First-principles data

InGaSe2 (space group P4/mmm)
functional: PBEsol
Debye temperature ΘD from the average sound velocity: 213.4 K

C4H8N2S2 (space group C2/c)
functional: rVV10
average volume per atom: 9.4 A^3/atom
measured: volume = 9.57 Å³/atom (273 K, diffraction)